We ran r²SCAN on tetragonal Sn2TiO6 (P42/mnm, tetragonal) (gap: G0W0, wavelength: 589, thickness: 500) and found that its calculated Kane energy at the minimum direct band gap is 0.00 eV.

When cubic Ni7O8 (Fm-3m, cubic) is calculated with r²SCAN+U, the E_form is -1.2 eV/atom.

When monoclinic Rh6FeB3 (Cm, monoclinic) is calculated with r²SCAN, the maximum local magnetic moment is 3.08 μ_B, the μ_0M_s is 0.50 T, the absolute DOS spin polarization at E_F is 28 % and the min(E_non-FM) − E_FM is 36.7 meV per magnetic atom. Measurements on Rh6FeB3 (alloy, P63mc) find a saturation moment per atom of 0.36 μB (magnetisation measurement).

We ran r²SCAN on the (111) surface of TiNiSb (F-43m) and found that its surface energy γ is 1.2 J/m^2.